Within PBEsol, bcc Co is found to have a net moment of 1.73 μB/atom. As measured, it has a saturation moment per atom of 1.41 μB (bcc).
tetragonal Ba1 La1 Mn2 S5 in P4/mmm (under 8 GPa pressure) was studied in HSE06, where its net moment equals 0.96 μB/atom.
tetragonal Ni1 Pd2 in I4/mmm (ferromagnetic (110) sheets with alternating magnetization) was studied in r2SCAN, where its net moment equals 0.00 μB/atom.
ilmenite NiTiO3 in R-3 (R-3-type order, 25% pairs of dissimilar atoms) was studied in PBEsol, where its net moment equals 0.40 μB/atom. As measured, NiTiO3 (R-3) has a saturation moment per atom of 0.446 μB (in a saturating field, 1.5 K, pulsed-field magnetisation).
monoclinic Rb1 Se2 Ti1 in C2/c was studied in PBEsol+SOC, where its net moment equals 0.25 μB/atom.
Within LDA, monoclinic B1 Mn1 Pb1 in P2_1/m (parallel magnetic moments) is found to have a net moment of 0.62 μB/atom.
orthorhombic Co5 Zn3 in Cmmm was studied in PBEsol+SOC, where its net moment equals 0.83 μB/atom.
Within HSE06, orthorhombic C1 F1 Gd1 N2 in Cmcm is found to have a net moment of 1.40 μB/atom.